Pa3RhPt2P3 (P-6m2)
functional: r²SCAN
crystal density: 12.64 g/cm3
decomposition energy (negative if stable): -1 meV per atom
cohesive energy of the solid: 6.36 eV atom⁻¹
DOS at the Fermi level: 0.68 per eV per atom

monoclinic Ga2HfO4 (P2/m)
functional: r²SCAN
formation energy from the elements: -2.6 eV atom⁻¹

TiBC (Cmcm)
functional: a learned potential, which relaxed it where DFT didn't
MLIP equilibrium volume V0: 8.97 Å³ per atom
formation energy (MLIP relaxation, no DFT): -0.543 eV atom⁻¹
energy above hull after MLIP-only relaxation: 285 meV per atom

Ni4BeB (P4/nbm)
functional: r²SCAN
net spin moment: 0.0 μB/atom

SiPN3 (C2/m)
functional: r²SCAN
formation energy from the elements: -0.7 eV atom⁻¹

tetragonal Cs2KNiF6 (I4/mmm), element: Ni
functional: r2SCAN+U+V
average Hubbard interaction ⟨U⟩ by the linear-response (LR) method at the r2SCAN level: 6.54 eV
mean linear-response V (metal–ligand, r2SCAN): 1.88 eV

tetragonal KTlTe2 (I4/mcm)
functional: r2SCAN+rVV10
crystal density: 6.04 g/cm3
cohesive energy of the solid: 2.73 eV atom⁻¹

tetragonal NpON (P4/nmm)
functional: r²SCAN
bulk modulus: 216 GPa

tetragonal KTaH6 (P-4m2), no spin
functional: GGA-PBE
volume per atom: 11 Å³ per atom

Er(OH)3 (P63/m)
functional: HSE
remark: 4f levels left out
calculated band gap: 5.6 eV

monoclinic SrCuMn2O6 (C2/m)
functional: r²SCAN
net spin moment: 0.0 μB/atom

rhombohedral RbCoMn3O8 (R3m)
functional: r2SCAN+rVV10
volume per atom: 14 Å³ per atom

trigonal ScAl3C2O2 (P3m1)
functional: r2SCAN+rVV10
net spin moment: 0.0 μB/atom

trigonal Au3In3Sn4Bi2 (P3m1)
functional: r²SCAN
crystal density: 9.51 g/cm3
decomposition energy (negative if stable): 48 meV per atom
cohesive energy of the solid: 3.02 eV atom⁻¹
DOS at the Fermi level: 0.42 per eV per atom

tetragonal EuAc2O4Cl (P4/mmm)
functional: r2SCAN+rVV10
maximum local magnetic moment: 6.05 μ_B
μ_0M_s: 0.00 T
energy change from FM to the most stable non-FM ordering: -2 meV per magnetic atom

orthorhombic Tl2SrO4 (Pnma)
functional: r²SCAN
volume per atom: 15 Å³ per atom
experiment: volume 14.30 Å³/atom (diffraction)

monoclinic La2ICl2 (C2/m)
functional: r2SCAN+rVV10
crystal density: 4.75 g/cm3
cohesive energy of the solid: 4.53 eV atom⁻¹

hexagonal NaGdPt6B2 (P6/mmm)
functional: r²SCAN
volume per atom: 15 Å³ per atom

rhombohedral AuBi2I (R-3m), no spin
functional: r²SCAN
crystal density: 9.42 g/cm3
cohesive energy of the solid: 2.48 eV atom⁻¹
DOS at the Fermi level: 0.30 per eV per atom

rhombohedral TiW4C5 (R-3m)
functional: r²SCAN
formation energy from the elements: -0.3 eV atom⁻¹

monoclinic Mn3V2O8 (C2/m)
functional: r2SCAN+U
net spin moment: 1.2 μB/atom

tetragonal NaRuSn4 (I4/mcm)
functional: r²SCAN
calculated band gap: 0.0 eV

cubic PuB12 (Fm-3m)
functional: r²SCAN
calculated band gap: 0.0 eV

TlAuI2 (C2/m)
functional: HSE
formation energy from the elements: -0.4 eV atom⁻¹

monoclinic Si3O4(OH)4 (C2)
functional: DD-r2SCANH
bandgap difference (lowest direct − fundamental, DD-r2SCANH): 0.00 eV

La5Fe2B6 (R-3m)
functional: r²SCAN
maximum local magnetic moment: 1.93 μ_B
μ_0M_s: 0.00 T
magnitude of the spin polarization at the Fermi level: 0.0 %
energy change from FM to the most stable non-FM ordering: -77 meV per magnetic atom

rhombohedral RbK2Ag3Sb2 (R-3m)
functional: HSE
formation energy from the elements: -0.4 eV atom⁻¹

cubic Mg2RhPb (F-43m)
functional: r²SCAN
net spin moment: 0.0 μB/atom

monoclinic AgMnF4 (C2/m)
functional: r2SCAN+U+rVV10
maximum local magnetic moment: 3.31 μ_B
μ_0M_s: 0.00 T
energy change from FM to the most stable non-FM ordering: -1 meV per magnetic atom

MgZn2-type CrBe2
functional: r²SCAN
shear modulus G: 167.9 GPa
Young modulus: 346 GPa

monoclinic Fe2Ti3Ta2O13 (Pm)
functional: GGA-PBE
maximum local magnetic moment: 3.30 μ_B
μ_0M_s: 0.00 T
magnitude of the spin polarization at the Fermi level: 0.0 %
energy change from FM to the most stable non-FM ordering: -56 meV per magnetic atom

orthorhombic Ba2CdBi2 (Ibam)
functional: GGA-PBE
formation energy from the elements: -0.8 eV atom⁻¹